Au3Cu3Sn2 [Amm2], +1.12% shear strain between [001] and [100]; r2SCAN; D(E) averaged from about 0.2 eV below to about 0.2 eV above E_F: 0.245 states/eV per atom
Sn2SiGeSe8 [P-1], under an applied pressure of 1 GPa; revPBE; D(E) averaged from about 0.4 eV below to about 0.4 eV above E_F: 0.247 states/eV per atom
TaCo4Ni3Si4 [Pm]; PET-OMat-S (machine-learned potential); bulk modulus B: 190 GPa
FeCo6Pt7 [P4/mmm], under biaxial strain of -1.5% in the (001) plane; r2SCAN; theoretical electronic band gap: 0.00 eV
VNbO4 [Pc]; SCAN (remark: doubtful: it includes the strain energy of another functional's geometry); formation energy: -2.88 eV per atom
MnFe3 [P4/mmm], under biaxial strain of +3% in the (100) plane; PET-OMat-S (machine-learned potential); volume: 11.5 Å³/atom
HgCdTe2 [R3m]; Stillinger-Weber (force field); volume: 33.8 Å³/atom
WMoSe6 [Amm2]; rVV10; frequency of the lowest Γ-point optical mode (negative values denote imaginary frequencies): 38.06 cm⁻¹
MnRh3B2C2 [P-6m2], under uniaxial strain of +1.2% in the [0001] direction; LDA; D(E) averaged from about 0.2 eV below to about 0.2 eV above E_F: 0.291 states/eV per atom; strain energy E_s: 0.386 meV atom⁻¹; uniaxial normal stress (compression negative): 1.296 GPa
HfNbO4 [P2_1/c]; PBE (remark: doubtful); D(E) averaged from about 0.4 eV below to about 0.4 eV above E_F: 0.535 states/eV per atom
Sn2Hg3Se4Te [I4mm]; PET-MAD-S 1.6 (machine-learned potential) (remark: without LO-TO splitting); highest Γ-point phonon frequency: 155 cm⁻¹
calcite-type SrCO3; PBE0; theoretical minimum direct energy gap: 7.551 eV
CoPt3SiGe3 [Pm]; PBEsol; formation energy: -0.52 eV per atom
Au2Bi [P63/mmc]; r2SCAN; volume: 22.0 Å³/atom; vs experiment: Au2Bi (Fd-3m): volume 20.87 Å³/atom (diffraction)
bronze-phase TiO2, under uniaxial strain of -2% in the [010] direction; PBE; unit-cell edge length a: 12.40 Å; unit-cell parameter b: 3.685 Å; c-axis length: 6.662 Å; ρ: 3.649 g/cc; average nearest-neighbor distance: 1.855 Å; smallest first-neighbour distance of titanium: 1.777 Å; vs experiment: TiO2 (C2/m): a = 12.197, b = 3.754, c = 6.535 Å (on the paper's own axes); unstrained TiO2 (TiO2(B), monoclinic, C2/m): density 3.73 g/cm³
Sn2HfGeN4 [Cm], under uniaxial strain of +0.75% in the [100] direction; PBE; unit-cell edge length a: 9.603 Å; unit-cell parameter b: 5.890 Å; c-axis length: 5.332 Å; ρ: 7.119 g/cc; average nearest-neighbor distance: 1.999 Å; smallest first-neighbour distance of hafnium: 2.036 Å